{"formula": "ZrS3", "sg": "Cmcm", "case": "+1.5% uniaxial strain along [001], other dimensions held", "xc": "HSE06+D3", "calculated electronic band gap [eV]": 1.98, "observed": "unstrained ZrS3 (P21/m): optical gap = 2.0 eV (rounded literature value)"}
{"formula": "ScHfAu4", "sg": "C2/m", "xc": "AM05", "calculated electronic band gap [eV]": 0.00}
{"formula": "FeLa2Te", "sg": "R-3m, No. 166", "case": "in the La2GaTe lattice", "xc": "DFT-HSE06", "calculated electronic band gap [eV]": 0.00}
{"formula": "Cu4SnGeTe6", "sg": "Cm", "case": "+1% uniaxial strain along [010]", "xc": "DFT-HSE06", "calculated electronic band gap [eV]": 0.00}
{"formula": "Sn4CuPd2", "sg": "R-3m, No. 166", "xc": "DFT-HSE06", "calculated electronic band gap [eV]": 0.00}
{"formula": "Ag3Pd3CaSr2Ba3", "sg": "C2, No. 5", "case": "biaxial ε_∥ = -1%, (100) plane", "xc": "r2SCAN+rVV10", "calculated electronic band gap [eV]": 0.00}
{"formula": "LaPd", "sg": "Pnma", "xc": "DFT-r2SCAN", "calculated electronic band gap [eV]": 0.00}
{"formula": "BiSc8SbTe6", "sg": "Fmm2, No. 42", "xc": "DFT-HSE06", "calculated electronic band gap [eV]": 0.00}
{"formula": "BaRh2Sn", "sg": "P63/mmc", "case": "-1% biaxial strain in the (10-10) plane", "xc": "r2SCAN+SOC", "calculated electronic band gap [eV]": 0.00}
{"formula": "C4H6N4O3S2", "sg": "P-1, No. 2", "case": "under an applied pressure of 6 GPa", "xc": "HSE06+D3(BJ)", "calculated electronic band gap [eV]": 4.13}
{"formula": "MgLa4Ag2Zn", "sg": "R-3m", "xc": "LDA+SOC", "calculated electronic band gap [eV]": 0.00}
{"formula": "W2Ti", "sg": "Cmcm", "xc": "r2SCAN+SOC", "calculated electronic band gap [eV]": 0.00}
{"formula": "Al5GaAs6", "sg": "Pmm2, No. 25", "case": "biaxial ε_∥ = -1.2%, (001) plane", "xc": "DFT-r2SCAN", "calculated electronic band gap [eV]": 1.68}
{"formula": "3R-NbS2", "case": "under an applied pressure of 2 GPa", "xc": "HSE06+D3(BJ)", "calculated electronic band gap [eV]": 0.00, "observed": "NbS2 (phase not stated) at ambient pressure: band gap = 0 eV (a metal, no gap)"}
{"formula": "Pb2Be2SSe3", "sg": "P3m1, No. 156", "xc": "M05-2X", "calculated electronic band gap [eV]": 2.73}
{"formula": "SrBaNb2O6", "sg": "P4/mmm", "xc": "DFT-PBEsol", "calculated electronic band gap [eV]": 0.00}
{"formula": "TaGe2", "sg": "P6222, No. 180", "xc": "OFR2", "calculated electronic band gap [eV]": 0.00, "observed": "band gap = 0 eV (C40, a metal, no gap)"}
{"formula": "Hg2CdMgTe4", "sg": "P4mm, No. 99", "xc": "DFT-PBEsol", "calculated electronic band gap [eV]": 0.00}
{"formula": "Al2Co8TaW", "sg": "P3m1, No. 156", "xc": "DFT (LDA)", "calculated electronic band gap [eV]": 0.00}
{"formula": "MnNaCsH6", "sg": "F-43m, No. 216", "xc": "WC", "calculated electronic band gap [eV]": 2.32}
{"formula": "MgPbPF", "sg": "P4/nmm, No. 129", "case": "in the BaMgPF lattice", "xc": "DD-PBE0", "calculated electronic band gap [eV]": 1.45}
{"formula": "MgLi2I4", "sg": "Cmmm, No. 65", "xc": "vdW-DF2", "calculated electronic band gap [eV]": 3.27}
{"formula": "Zn3STe2", "sg": "P3m1, No. 156", "xc": "evGW0@PBEsol", "calculated electronic band gap [eV]": 1.30}
{"formula": "CsCl-type CsBr", "case": "(110) plane strained biaxially by -2.4%, remaining dimensions unchanged", "xc": "DFT-HSE06", "calculated electronic band gap [eV]": 5.67, "observed": "unstrained CsBr (CsCl type, Pm-3m): band gap = 7.3 eV (mostly low-temperature values)"}